Calculated properties

Calculations on Co4PdNi in #38 with HISS (remark: doubtful: the run may have ended in a false, metastable or unconverged electronic or spin state) yield a total magnetic moment per atom of 1.50 Bohr magnetons per atom.

With rVV10, we obtain for a 2D sheet of α-ZrNCl in #59 (3 layers) a mh* (harmonic average over directions) of 0.483 mₑ.

Calculations on the CuIn3 (110) surface in #11 (7.1 Å film) with r²SCAN yield a theoretical energy band gap of 0.00 eV.

Calculations on Br_S (site 2 of 3) in SnGeS3 in #14 (1 in 24) with HSE yield a theoretical widest DOS gap near the Fermi level EF of 1.033 eV, a theoretical E_LUMO − E_HOMO of 1.033 eV, a total spin magnetic moment of the cell of 1 μB and a maximum local spin moment of 0.179 μB. In the lab, undoped SnGeS3 (P21/c) shows a band gap of 2.23 eV.

Calculations on Sc2Pd2Sn in #166 with GGA-PBEsol yield a softest optical mode frequency at q = 0 (negative if unstable) of 78.08 cm^-1.

With GGA-PBEsol, we obtain for neutral Vac_Pd (next to 4 Ga, 2 Mg and 6 Pd) in MgPd5Ga2 in #139 (32-atom cell, from the pure elements) a defect formation enthalpy ΔHf of 1.63 eV.

With SG4, we obtain for the Rh3Cu7 (100) surface in #12 (12.9 Å film) (remark: doubtful: it includes the strain energy of another functional's geometry) a surface energy per unit area of 2.44 J/m².

With GGA-PBEsol, we obtain for KCeSiS4 in P21/m a maximum local spin moment of 0.956 μB.

Calculations on neutral Y_i in YZnGa5 in #123 (28-atom cell, from the pure elements) with LDA (remark: doubtful: it includes the strain energy of another functional's geometry) yield a defect formation enthalpy ΔHf of -2.88 eV.

With r²SCAN, we obtain for Co5Pt3Ni6 in #156 a D(E) averaged from about 0.4 eV below to about 0.4 eV above EF of 1.017 states/eV per atom, a spin polarization ratio near the Fermi energy of -70.65 % and a maximum local spin moment of 2.014 μB.

With r²SCAN, we obtain for neutral Pt_i in SrPt2O6 in #162 (27-atom cell) a D(E) averaged from about 0.4 eV below to about 0.4 eV above EF of 0.424 states/eV per atom.

Calculations on neutral Vac_Se (site 1 of 4) in ordered Sn0.375Ge0.625Se0.625Te0.375 in #8 (32-atom cell) with DD-RSH-CAM yield a theoretical widest DOS gap near the Fermi level EF of 0.643 eV and a theoretical E_LUMO − E_HOMO of 0.643 eV.